Calculated properties

boron orthophosphate (I222), -1.5% uniaxial strain along [100]; PBE+D3(BJ); a-axis length: 4.163 Å; unit cell dimension b: 4.482 Å; c lattice constant: 7.441 Å; D_calc: 2.530 g/cm3; average distance from each atom to its closest neighbor: 1.511 Å; minimum first-shell distance around B: 1.501 Å [experimental value: unstrained BPO4 (high-cristobalite type, I-4): density = 2.802 g/cm³ (X-ray density)]
h-BN (P63/mmc), +2% biaxial strain in the (0001) plane; rev-vdW-DF2; a-axis length: 2.560 Å; c lattice constant: 6.569 Å; D_calc: 2.210 g/cm3; average distance from each atom to its closest neighbor: 1.478 Å; minimum first-shell distance around N: 1.478 Å; distance from nitrogen to the furthest atom in its first coordination sphere: 1.478 Å [experimental value: unstrained BN (h-BN, P63/mmc): a = 2.504, c = 6.66 Å (298 K, X-ray structural analysis); unstrained BN (hexagonal, P63/mmc): density = 2.255 g/cm³ (293 K)]
ordered Sn0.5Ge0.5 (P3m1), -1% biaxial strain in the (0001) plane; r2SCAN meta-GGA; a-axis length: 4.273 Å; c lattice constant: 14.37 Å; D_calc: 5.590 g/cm3; average distance from each atom to its closest neighbor: 2.592 Å; minimum first-shell distance around Ge: 2.487 Å; distance from germanium to the furthest atom in its first coordination sphere: 2.655 Å
LaNiAl2 (Cmmm); DFT (PBEsol); a-axis length: 4.270 Å; unit cell dimension b: 17.71 Å; c lattice constant: 4.195 Å; D_calc: 5.269 g/cm3; average distance from each atom to its closest neighbor: 2.626 Å; minimum first-shell distance around Ni: 2.411 Å
rock-salt thulium monoantimonide; DFT (PBEsol); a-axis length: 6.120 Å; D_calc: 8.424 g/cm3; average distance from each atom to its closest neighbor: 3.060 Å [experimental value: a = 6.083 Å (diffraction)]
TiWTe8 (P422); DFT (PBEsol); a-axis length: 6.446 Å; c lattice constant: 6.738 Å; D_calc: 7.429 g/cm3; average distance from each atom to its closest neighbor: 2.816 Å
Ag3Cu9Sn4 (Pm), +4.5% uniaxial strain along [001]; DFT (PBE); a-axis length: 5.707 Å; unit cell dimension b: 4.367 Å; c lattice constant: 10.35 Å; D_calc: 8.826 g/cm3; average distance from each atom to its closest neighbor: 2.673 Å; minimum first-shell distance around Sn: 2.693 Å
SnPbZrTiO6 (Imm2), -2.4% biaxial strain in the (001) plane; r2SCAN meta-GGA; a-axis length: 5.484 Å; unit cell dimension b: 5.542 Å; c lattice constant: 9.162 Å; D_calc: 6.691 g/cm3; average distance from each atom to its closest neighbor: 2.005 Å; minimum first-shell distance around O: 1.755 Å
HfZr2N3 (Immm), +2% biaxial strain in the (100) plane; r2SCAN meta-GGA; a-axis length: 3.185 Å; unit cell dimension b: 4.654 Å; c lattice constant: 9.895 Å; D_calc: 9.125 g/cm3; average distance from each atom to its closest neighbor: 2.276 Å; minimum first-shell distance around N: 2.247 Å
Hf5Zr2C7 (I4/mmm), -3% biaxial strain in the (001) plane; DFT (PBEsol); a-axis length: 3.172 Å; c lattice constant: 32.75 Å; D_calc: 11.68 g/cm3; average distance from each atom to its closest neighbor: 2.243 Å; minimum first-shell distance around C: 2.243 Å; distance from carbon to the furthest atom in its first coordination sphere: 2.354 Å
PbSrTi2O6 (P4mm), -3% uniaxial strain along [110]; DFT (PBEsol); a-axis length: 3.849 Å; c lattice constant: 8.062 Å; D_calc: 6.769 g/cm3; average distance from each atom to its closest neighbor: 2.034 Å; minimum first-shell distance around O: 1.821 Å; distance from oxygen to the furthest atom in its first coordination sphere: 2.200 Å
indium triphosphide (R-3m), at 2 GPa; DFT (PBE); a-axis length: 7.469 Å; c lattice constant: 9.918 Å; D_calc: 4.319 g/cm3; average distance from each atom to its closest neighbor: 2.324 Å; In-site bond length averaged over the 6 nearest neighbours: 2.772 Å [experimental value: InP3 (R-3m) at ambient pressure: a = 7.449, c = 9.885 Å]
CdAl4O7 (C2/c), +1.2% uniaxial strain along [100]; r2SCAN meta-GGA; a-axis length: 12.79 Å; unit cell dimension b: 8.839 Å; c lattice constant: 5.411 Å; D_calc: 3.754 g/cm3; average distance from each atom to its closest neighbor: 1.793 Å; minimum first-shell distance around Al: 1.731 Å
Ce3TaO6Cl3 (P63/m), +1.6% biaxial strain in the (0001) plane; DFT (PBEsol); a-axis length: 9.308 Å; c lattice constant: 5.300 Å; D_calc: 6.712 g/cm3; average distance from each atom to its closest neighbor: 2.299 Å; minimum first-shell distance around Ce: 2.312 Å; distance from cerium to the furthest atom in its first coordination sphere: 2.615 Å [experimental value: unstrained Ce3TaO6Cl3 (P63/m): a = 9.317, c = 5.356 Å (diffraction)]
LaCo4Ni3O12 (Im-3); PBE+U; a-axis length: 7.327 Å
Mg3Sb2P4 (P-43m); DFT (PBEsol); a-axis length: 6.107 Å; D_calc: 3.210 g/cm3; average distance from each atom to its closest neighbor: 2.636 Å; minimum first-shell distance around Sb: 2.630 Å; distance from antimony to the furthest atom in its first coordination sphere: 2.659 Å
bismuth iron oxide (P4mm), -0.8% biaxial strain in the (001) plane; rev-vdW-DF2; a-axis length: 3.685 Å; c lattice constant: 4.797 Å; D_calc: 7.975 g/cm3; average distance from each atom to its closest neighbor: 1.993 Å; minimum first-shell distance around Fe: 1.858 Å; distance from iron to the furthest atom in its first coordination sphere: 1.961 Å [experimental value: unstrained BiFeO3 (R3c): density = 8.4 g/cm³]
Sc2AlIn3N6 (P1), -1.5% biaxial strain in the (010) plane; DFT (PBE); a-axis length: 5.929 Å; unit cell dimension b: 6.066 Å; c lattice constant: 6.429 Å; D_calc: 5.268 g/cm3; average distance from each atom to its closest neighbor: 2.027 Å; minimum first-shell distance around In: 2.132 Å
GaB3As2Sb2 (P3m1), -1.6% uniaxial strain along [0001]; DFT (PBEsol); a-axis length: 3.680 Å; c lattice constant: 12.09 Å; D_calc: 5.804 g/cm3; average distance from each atom to its closest neighbor: 2.166 Å; minimum first-shell distance around As: 2.061 Å; distance from arsenic to the furthest atom in its first coordination sphere: 2.340 Å
InGaNAs (P3m1), +1.6% biaxial strain in the (0001) plane; DFT (PBEsol); a-axis length: 3.664 Å; c lattice constant: 6.533 Å; D_calc: 5.980 g/cm3; average distance from each atom to its closest neighbor: 2.248 Å; minimum first-shell distance around In: 2.162 Å; distance from indium to the furthest atom in its first coordination sphere: 2.162 Å
Sc5N4P (C2/m), -1% uniaxial strain along [010]; DFT (PBE); a-axis length: 10.95 Å; unit cell dimension b: 3.209 Å; c lattice constant: 8.415 Å; D_calc: 3.992 g/cm3; average distance from each atom to its closest neighbor: 2.238 Å; minimum first-shell distance around P: 2.545 Å
ordered SnS0.75Se0.5Te0.75 (Pm); PBE+D3(BJ); a-axis length: 6.650 Å; unit cell dimension b: 3.860 Å; c lattice constant: 12.41 Å; D_calc: 5.793 g/cm3; average distance from each atom to its closest neighbor: 2.735 Å; ∠(a, c) of the conventional cell: 90.29 °
In5GaAs6 (Pm); DFT (PBE); a-axis length: 7.497 Å; unit cell dimension b: 4.322 Å; c lattice constant: 10.60 Å; D_calc: 5.287 g/cm3; average distance from each atom to its closest neighbor: 2.615 Å; ∠(a, c) of the conventional cell: 90.04 °
AlBN2 (P-62m); r2SCAN+rVV10; a-axis length: 4.871 Å; c lattice constant: 6.466 Å; D_calc: 2.468 g/cm3; average distance from each atom to its closest neighbor: 1.550 Å